Calculated properties

| Formula | Space group | Case | experiment | Theory | Remark | Result |
|---|---|---|---|---|---|---|
| WMoO6 | P4/mmm, No. 123 | - | - | r²SCAN | doubtful: it includes the strain energy of another functional's geometry | formation energy from the elements -2.12 eV per atom |
| Bi2MnFeO6 | P4/mmm | - | - | GGA-PBE | - | volumetric mass density 8.909 g/cc; ⟨dNN⟩ 2.090 Å; unit-cell edge length a 3.860 Å; c-axis length 7.815 Å; average of the 12 shortest interatomic distances from the Bi site 2.741 Å |
| Cd4SSeTe2 | R3m | +4.5% biaxial strain in the (0001) plane | - | GGA-PBE | - | εzz (z normal to the (0001) plane) -3.355 % |
| Zn2SSe | P-4m2, No. 115 | - | - | PET-OMAD-S (machine-learned potential) | - | relative total energy (P3m1 phase taken as zero) -3.49 meV per atom |
| PdNi3Pt2Si2 | Pm, No. 6 | - | - | GGA-PBEsol | - | Pt-site bond distance averaged over the first neighbor shell 2.586 Å |
| MnFeCo2 | Cmm2, No. 35 | - | - | PET-OMat-S (machine-learned potential) | without LO-TO splitting | highest phonon wavenumber at q = 0 (without LO–TO splitting) 292 cm⁻¹ |
| ZrMoSe3Te | P3m1, No. 156 | (0001)-plane biaxial strain: -2.4% | - | optB88-vdW | - | volume 24.2 A^3/atom |
| Sn2GeSi3N8 | Pm, No. 6 | (001)-plane biaxial strain: +1.5% | - | revPBE+D3(BJ) | doubtful | mh* (harmonic average over directions) 2.493 m₀ |
| Zn4TeSe3 | P-43m, No. 215 | - | - | Stillinger-Weber (force field) | - | incompressibility 72 GPa |
| ZrSi5N8 | Pm, No. 6 | - | - | rev-vdW-DF2 | - | mh* (harmonic average over directions) 1.165 m₀ |
| HgS | F-43m | on the lattice of HgSe | unstrained HgS (cinnabar, P3121): longitudinal speed of sound = 2.4 km/s, transverse speed of sound = 1.27 km/s; unstrained HgS (phase not stated): Debye temperature = 152 K (calorimetric, extrapolated to 0 K) | MACE-MPA-0 (machine-learned potential) | - | vL (polycrystal) 2.779 km/s; transverse acoustic velocity vT in polycrystalline form 1.638 km/s; elastic Debye temperature θD 171.8 K |
| Ba2LaTaO6 | R-3 | -2.25% uniaxial strain along [0001] | - | PET-OMAD-S (machine-learned potential) | - | volume 16.0 A^3/atom |
| Mo4S3Se2Te3 | P3m1, No. 156 | - | - | rSCAN | doubtful: it includes the strain energy of another functional's geometry | formation energy from the elements -0.62 eV per atom |
| BaPbSn2O6 | Cm, No. 8 | - | - | MACE-MPA-0+D3(BJ) (machine-learned potential) | - | volume 14.2 A^3/atom |
| Zr3P2S3 | P-62m, No. 189 | -1.5% strain along [0001], no Poisson relaxation | - | GGA-PBEsol | - | ⟨dNN⟩ 2.547 Å; shortest Zr nearest-neighbour distance 2.472 Å; longest Zr–neighbour distance in the first coordination sphere 2.773 Å |
| Mn3Sn | P63/mmc | spins alternating (0001) planes | Mn3Sn (hexagonal, AB-stacked breathing kagome, P63/mmc): ordered moment = 3 μB (for Mn, neutron diffraction) | PW91 | - | N(E) within ~0.2 eV of EF 0.664 states/eV per atom; largest local spin magnetic moment μ_spin 1.978 μ_B |